Computed values

crystal & space group & system & method & remark & result & lab value \\
\hline
WSnO4 & Pnna & +2.25% biaxial strain in the (100) plane, other dimensions held & PBEsol & without LO-TO splitting & maximum zone-center phonon frequency (no LO-TO splitting) 944 cm^-1 & unstrained WSnO4 (Pnna): highest zone-centre phonon 778 cm⁻¹ (powder, micro-Raman spectroscopy) \\
CoCu & Amm2 & - & MACE-MPA-0 (machine-learned potential) & - & atomic volume 11.4 Å³ per atom & - \\
SnHgSeTe & P6̄m2 & - & optB88-vdW & - & atomic volume 38.6 Å³ per atom & - \\
AuSnSb & P3m1 & - & PBEsol & - & atomic volume 24.4 Å³ per atom & - \\
NbTi₂RuN₄ & P3m1 & - & PBEsol & - & bulk modulus B 308 GPa & - \\
Nb5Ge & Cmmm & - & PET-MAD-S 1.6 (machine-learned potential) & - & Debye temperature from elastic constants 303.4 K & - \\
A15 Nb₃Pt & Pm3̄n & - & r2SCAN+rVV10 & - & formation energy per atom -0.43 eV atom⁻¹ & - \\
β-Be₃N₂ & - & - & PET-OMAD-S+D3(BJ) (machine-learned potential) & - & atomic volume 6.6 Å³ per atom & Be3N2 (Ia-3): volume 6.75 Å³/atom (diffraction) \\